Simulation summary

[DFT-PBEsol] BaSrHfTiO6 in P4_2/mmc (remark: doubtful): harmonic average of the effective mass of holes over crystal directions = 1.265 m0
[LAK] 2H-tungsten disulphide, uniaxial strain ε = -1.5% along [11-20]: harmonic average of the effective mass of holes over crystal directions = 0.660 m0; vs lab value: WS2 (single layer, P63/mmc): hole mass = 0.4 m_e (monolayer, film, 110 K, ARPES)